First-principles data

RPBE gives the (111) surface of L12 Pt3Mn (space group Pm-3m) (11.3 Å film) an electronic density of states near the Fermi level (within about 0.2 eV) of 0.893 states/eV per atom, a spin polarization ratio near the Fermi energy of 6.88 % and a maximum local spin moment of 4.013 μB.
PBEsol predicts that InGa$_2$AsP$_2$ (space group No. 9) has a theoretical Vickers hardness (H$_v$, empirical model) of 6.290 GPa, an aggregate compressional wave velocity V$_P$ of 5.173 km s⁻¹, a shear sound speed (polycrystalline) of 2.944 km s⁻¹ and a Debye temperature (elastic) of 345.0 K.
r²SCAN gives a (11-20)-oriented surface of Al$_3$As$_2$Sb (space group No. 156) (10.3 Å film) an average nearest-neighbor distance of 2.475 angstrom, a separation of the film's two opposite outermost atomic planes of 9.260 angstrom and a separation of the closest pair of atoms of 2.409 angstrom.
PBE predicts that a (010)-oriented surface of ordered Hf$_{0.5}$Zr$_{0.5}$O$_2$ (space group No. 11) (5.4 Å film) has an electron affinity χ of 2.50 eV.
PBEsol gives ordered Ta$_{0.75}$Nb$_{0.25}$ (space group No. 225) a cell volume per atom of 17.6 A^3/atom.
r²SCAN gives a (0001)-oriented surface of ReFe$_3$ (space group No. 194) (8.1 Å film) (remark: doubtful) a vacuum work function of 5.10 eV.
LDA predicts that rhombohedral SbI$_3$ (space group No. 148) (under -0.5% of biaxial strain in the (0001) plane) has a computed largest spacing between adjacent energy levels near the Fermi level of 1.923 eV and a computed electronic gap between occupied and empty levels of 1.923 eV. As measured, unstrained SbI3 (R-3) has a band gap of 2.1 eV (single crystal, 295 K, optical absorption).
PBE+D3 gives a (11-20)-oriented surface of SrAl$_2$Si$_2$ (space group No. 164) (10.4 Å film) an ionisation energy of 3.58 eV.
PBEsol predicts that a (11-20)-oriented surface of BeGeAs$_2$ (space group No. 160) (3.8 Å film) has a computed band gap of 0.88 eV.
PBEsol gives a 2D sheet of HfZrTaS$_6$ (space group No. 8) (1 layer) a vacuum work function of 5.27 eV.
MACE-MPA-0 (machine-learned potential) predicts that Ru$_3$Ni (space group No. 36) (remark: without LO-TO splitting) has a highest-frequency Γ mode without LO–TO splitting of 216 cm⁻¹.
PBE predicts that a (110)-oriented surface of ordered Hf$_{0.5}$Ti$_{0.5}$N (space group No. 123) (8.8 Å film) (remark: doubtful: it includes the strain energy of another functional's geometry) has an E$_{surf}$ of 1.43 J/m².
LDA gives a 2D sheet of 1T-VS$_2$ (2 layers) an electronic density of states near the Fermi level (within about 0.2 eV) of 0.647 states/eV per atom.
r²SCAN+rVV10 gives a (110)-oriented surface of 3C-AlN (13.9 Å film) an E$_{surf}$ of 2.72 J/m².
PBEsol predicts that a (11-20)-oriented surface of LaYO$_3$ (space group No. 156) (5.7 Å film) has an E$_{surf}$ of 1.27 J/m².
optB88-vdW gives NbWSe4 (space group Cm) an electronic density of states near the Fermi level (within about 0.2 eV) of 0.516 states/eV per atom.